{"compound": "BaCu₂O₂", "space_group": "I4₁/amd", "system": "at 9 GPa", "method": "DFT (PBEsol)", "cell volume per atom [Å³/atom]": 14.5, "experimental value": "BaCu2O2 (I41/amd) at ambient pressure: volume 16.48 Å³/atom (diffraction)"}
{"compound": "ZrRhCo₄", "space_group": "F-43m", "method": "HSE06 hybrid DFT", "cell volume per atom [Å³/atom]": 13.5}
{"compound": "BaCN₂", "space_group": "R-3m", "system": "(0001)-plane biaxial strain: +0.5%", "method": "HSE06 hybrid DFT", "calculated Eg (direct) [eV]": 5.066, "strain energy Es [meV atom⁻¹]": 0.161, "⟨σ∥⟩ (tension positive) [GPa]": 0.366}
{"compound": "LaNaOSe", "space_group": "P4/nmm", "method": "r²SCAN+D3(BJ)-ATM", "lowest zone-center optical phonon frequency (negative if imaginary) [1/cm]": 58.23, "direction-averaged optical dielectric constant": 4.882, "zero-frequency electronic refractive index (directional average)": 2.210, "ne − no": -0.105}
{"compound": "Y₃CuZn₂", "space_group": "P-3m1", "method": "r2SCAN meta-GGA", "formation enthalpy [eV per atom]": -0.34}
{"compound": "EuGe2-type BaSi₂", "system": "at 2 GPa", "method": "HSE03", "density of states within about 0.2 eV of the Fermi energy [states/eV per atom]": 0.229}
{"compound": "TaNbNi", "space_group": "P4/nmm", "method": "r2SCAN meta-GGA", "calculated electronic band gap [eV]": 0.00}
{"compound": "YbMn₂Sb₂", "space_group": "P-3m1", "method": "HSE06 hybrid DFT", "net spin moment [μ_B/atom]": 0.00}